Computed values

At the HSE level, BaVAs2O8 (space group C2/m) shows a calculated E_gap of 2.8 eV.

At the PBEsol+SOC level, TiNiCo₂ (space group P4/mmm) (external pressure of 2.5 GPa) shows a calculated E_gap of 0.0 eV.

According to r²SCAN0, CH₃Cl (space group Cmc2₁) (external pressure of 6 GPa) has a calculated E_gap of 8.1 eV.

According to HSE, Ag₃ClI₂ (space group Imm2) has a calculated E_gap of 2.4 eV.

At the HSE06+D3 level, Bi₄As₂Se₃ (space group P3̄m1) (ε_[11̄00] = +0.75%, uniaxial) shows a calculated E_gap of 0.7 eV.

According to HSE, VCu₈ (space group I4/mmm) (remark: not the ground state) has a calculated E_gap of 0.0 eV.

According to r²SCAN, Mg₃RuPd₂Pb₃ (space group P6̄2m) has a calculated E_gap of 0.0 eV.

At the HISS level, Ir₂Co₃PtAl₂ (space group Pmmm) shows a calculated E_gap of 0.0 eV.

According to r²SCAN0, InCuTiCl₆ (space group P312) (-0.75% isotropic strain within the (0001) plane) has a calculated E_gap of 2.2 eV.

According to AM05, W₃AgO₈ (space group C2/m) has a calculated E_gap of 0.0 eV.

According to DD-RSH-CAM, C₅H₅BO₄ (space group P2₁/c) has a calculated E_gap of 5.3 eV.

According to HSE12, Na2BrI (space group P4/mmm) (P2/m order with 67% unlike pairs) has a calculated E_gap of 5.2 eV.

According to HSE, Hg4SSe2Te (space group R3m) (+0.75% biaxial strain in the (10-10) plane) has a calculated E_gap of 0.0 eV.

According to rVV10, C16H8Se3 (space group P212121) has a calculated E_gap of 2.4 eV.

At the PBE0 level, c-BN shows a calculated E_gap of 6.6 eV. Experimentally, it has a band gap of 6.17 eV (zincblende).

According to WC, Rb₂AgCoCl₆ (space group P3̄m1) has a calculated E_gap of 0.8 eV.

At the rMS-RPBEl level, RaIrNiSe₆ (space group P312) (fixed RaIrPtSe₆ cell) shows a calculated E_gap of 0.0 eV.

According to HSE, GaAl₆Sb₄As₃ (space group R3m) has a calculated E_gap of 1.0 eV.

According to revM11, HfS (space group I4₁md) (remark: doubtful) has a calculated E_gap of 3.9 eV.

At the GGA-PBEsol level, Pb₂Zn₅S₅Se₂ (space group R3m) shows a calculated E_gap of 0.4 eV.

According to optB88-vdW, Sc₄BiSe₃ (space group Pmmm) has a calculated E_gap of 0.0 eV.

According to HLE17, Be₂SnGePAs₃ (space group P1) has a calculated E_gap of 1.2 eV.

According to HISS+SOC, BiAsSe3 (space group R3m) has a calculated E_gap of 0.7 eV.

According to DD-RSH-CAM, B₂S₂O₉ (space group C2) (external pressure of 3 GPa) has a calculated E_gap of 12.3 eV.

At the HSE level, TaZr₂TiN₂ (space group Amm2) shows a calculated E_gap of 0.0 eV.

According to RS-DDH, LiLa₂AuO₂Te₂ (space group P4̄m2) has a calculated E_gap of 2.1 eV.

According to HSE12, YTa₃O₉ (space group Pnma) has a calculated E_gap of 4.7 eV.

At the GFN1-xTB (tight binding) level, Ge₂Si₁₁C (space group Imm2) shows a calculated E_gap of 0.2 eV.

At the SG4 level, ordered Pt₃Al₀.₅In₀.₅ (space group I4/mmm) shows a calculated E_gap of 0.0 eV.

According to HSE, PbGe₄SiN₈ (space group I4̄) (ε_[001] = +1.6%, uniaxial) has a calculated E_gap of 2.6 eV.

At the HSE06@PBE level, W₂Mo₂Se₃Te₅ (space group P3m1) (-4.5% isotropic strain within the (0001) plane) shows a calculated E_gap of 0.9 eV.

According to HSE06+D3(BJ), InS (space group P6₃/mmc) has a calculated E_gap of 1.6 eV. As measured, InS (Pnnm) has a band gap of 1.9 eV (single crystal, 300 K, optical measurements).